First-principles data

Formula & Space group & Case & Theory & Remark & Result & observed \\
\hline
rocksalt BaSe & - & - & r2SCAN+rVV10 & - & static permittivity 12 & static permittivity 10.7 \\
delta′-LiAl3 & - & - & r2SCAN+D3 & - & lattice constant a 3.972 Å & a = 4.01 Å (δ' (L1_2), precipitate in Al-Li alloys) \\
orthorhombic Sb2Se3 & - & - & HSE06+D3 & - & lattice constant a 11.498 Å; lattice constant b 3.930 Å; lattice constant c 11.348 Å & a = 11.781, b = 3.977, c = 11.631 Å (powder X-ray diffraction, on the paper's own axes) \\
fayalite (Fe2SiO4) & - & - & HSEsol & - & calculated band gap 2.9 eV & - \\
Ag2MoI4O14 & C2/c & geometry optimized with r2SCAN & an optimally tuned hybrid with spin-orbit coupling & - & calculated least direct gap 4.67 eV & - \\
cubic CaTiO3 & - & - & r2SCAN0 & - & lattice constant a 3.827 Å & a = 3.897 Å (cubic perovskite, high-temperature phase, above 1634 K) \\
TmIn3 & Pm-3m & - & PBE0 & - & lattice constant a 4.584 Å & a = 4.549 Å (diffraction) \\
Sr2SnS3F2 & Pnma & - & HSE & - & calculated least direct gap 3.31 eV & - \\
EuCdGeS4 & Ama2 & - & vdW-DF2 & - & spin moment of Eu 6.78 μB & - \\
Ca2CuO3 & Immm & - & HSE & in its own antiferromagnetic order & net moment 0.0 μB per atom & - \\
cubic Laves phase MgCu2 & - & - & r²SCAN & - & volume 14 Å³ per atom & volume 14.42 Å³/atom (diffraction) \\
CoP3 & Im-3 & - & GGA-PBE & - & volume 14 Å³ per atom & volume 14.33 Å³/atom (diffraction) \\
Ba6SbB3S12 & P21/c & - & MS2 & - & calculated least direct gap 2.89 eV & - \\
pretulite (ScPO4) & - & - & r2SCAN+rVV10 & - & volume 10 Å³ per atom & volume 10.43 Å³/atom (diffraction) \\
C15 CaAl2 & Fd-3m & - & r²SCAN & - & energy of formation -0.4 eV per atom & formation enthalpy -100 kJ/mol \\
LiSrBO3 & P21/c & - & RPBE & - & energy of formation -2.5 eV per atom & - \\
TlBiS2 & R-3m & - & HSEsol & - & calculated band gap 0.7 eV & band gap 0.4 eV \\
scheelite-type CaMoO4 & - & geometry optimized with r2SCAN & QSGW & - & calculated least direct gap 6.82 eV & band gap 3.87 eV (powder, optical band gap) \\
paraelectric SbSI & Pnma & on the r2SCAN+rVV10 structure & HLE17 & - & calculated band gap 2.0 eV & band gap 1.88 eV \\
melilite-type Ca2ZnSi2O7 & - & - & r²SCAN & - & energy of formation -3.0 eV per atom & - \\
zincblende AgI & - & structure from r2SCAN with the rVV10 vdW correction & HSE06, changed by as much as spin-orbit coupling changes the semilocal one & - & calculated band gap 2.3 eV & band gap 2.8 eV (zincblende) \\
calomel (HgCl) & - & - & revPBE+D3 & without LO-TO splitting & top optical phonon 260 cm⁻¹ & highest zone-centre phonon 270 cm⁻¹ (A1g symmetric Hg-Cl stretch, Raman) \\
TaPt3 & P21/m & - & GGA-PBE & - & lattice constant a 4.928 Å; lattice constant b 5.601 Å; lattice constant c 9.387 Å; cell angle β 100.61 degrees & - \\
NaMnF3 & Pnma & - & r2SCAN+D4 & - & bulk modulus 68 GPa & - \\
TlInP2Se6 & P-1 & - & r2SCANh & - & lattice constant a 6.516 Å; lattice constant b 7.843 Å; lattice constant c 12.260 Å; cell angle α 101.67 degrees; cell angle β 93.59 degrees; cell angle γ 111.60 degrees & - \\
orthorhombic BiTaO4 & - & - & rVV10 & - & lattice constant a 5.743 Å; lattice constant b 11.898 Å; lattice constant c 5.033 Å & a = 5.638, b = 11.773, c = 4.961 Å (diffraction, on the paper's own axes) \\
Cs2CO3 & P21/c & - & BEEF-vdW & - & lattice constant a 6.276 Å; lattice constant b 10.365 Å; lattice constant c 8.521 Å; cell angle β 96.34 degrees & - \\
β-NaFeO2 & - & - & r²SCAN & - & volume 13 Å³ per atom & volume 13.60 Å³/atom (diffraction) \\
CuP2 & P21/c & - & RPBE & - & lattice constant a 5.864 Å; lattice constant b 4.877 Å; lattice constant c 7.623 Å; cell angle β 112.53 degrees & a = 5.8, b = 4.806, c = 7.526 Å (X-ray diffraction, on the paper's own axes) \\
Mn3Ta2O8 & I41/a & - & GGA-PBE & - & spin moment of Mn 4.11 μB & - \\
Tl4PbTe3 & I4/mcm & - & B3LYP & - & calculated band gap 1.1 eV & band gap 0.19 eV (tetragonal, single crystal, ellipsometry / UV-vis diffuse reflectance) \\
face-centered cubic Rh & - & - & r2SCANh & - & Debye temperature 515 K & Debye temperature 480 K (fcc) \\